{"formula": "AgCl₄Cu₃", "sg": "P4̄3m, cubic", "xc": "r²SCAN+rVV10", "volume [Å³ per atom]": 20.5}
{"formula": "DyNiGe2", "sg": "Immm", "xc": "r2SCAN", "volume [Å³ per atom]": 17.4, "experiment": "volume 18.22 Å³/atom (293 K, diffraction)"}
{"formula": "TbCo2Si2", "sg": "I4/mmm", "xc": "r2SCAN", "volume [Å³ per atom]": 14.5, "experiment": "volume 14.82 Å³/atom (diffraction)"}
{"formula": "Al₄Pa", "sg": "Cmmm, orthorhombic", "xc": "r2SCAN", "volume [Å³ per atom]": 19.0}
{"formula": "CuSb₄TcTh₂", "sg": "P4̄m2, tetragonal", "xc": "PBEsol", "volume [Å³ per atom]": 23.4}
{"formula": "BaGa₂SiTe₆", "sg": "C2/c, monoclinic", "xc": "r²SCAN+rVV10", "volume [Å³ per atom]": 34.9}
{"formula": "PaOsSi3", "sg": "I4mm", "xc": "r2SCAN", "volume [Å³ per atom]": 17.1}
{"formula": "antiperovskite InLa₃N", "sg": "Pm3̄m, cubic", "xc": "r²SCAN+rVV10", "volume [Å³ per atom]": 26.8, "experiment": "volume 26.96 Å³/atom (diffraction)"}
{"formula": "DyNi2Ge2", "sg": "I4/mmm", "xc": "r2SCAN", "volume [Å³ per atom]": 15.8}
{"formula": "La2Sb3Te", "sg": "P-4m2", "xc": "r²SCAN+rVV10", "volume [Å³ per atom]": 31.0}
{"formula": "GeI₂La₂", "sg": "R3̄m, rhombohedral", "xc": "r²SCAN+rVV10", "volume [Å³ per atom]": 37.5, "experiment": "volume 37.51 Å³/atom (diffraction)"}
{"formula": "NiPSc", "sg": "P6̄m2, hexagonal", "xc": "r2SCAN", "volume [Å³ per atom]": 14.8}
{"formula": "CF₂OTh₂", "sg": "P4̄m2, tetragonal", "xc": "r²SCAN+rVV10", "volume [Å³ per atom]": 16.1}
{"formula": "BaNb2O3(PO4)2", "sg": "R32", "xc": "r2SCAN", "volume [Å³ per atom]": 13.8}
{"formula": "Be₂Ni", "sg": "I4/mmm, tetragonal", "xc": "PBE", "volume [Å³ per atom]": 8.6}
{"formula": "Cl₂Hg₂P", "sg": "P2₁/c, monoclinic", "xc": "r2SCAN", "volume [Å³ per atom]": 24.5}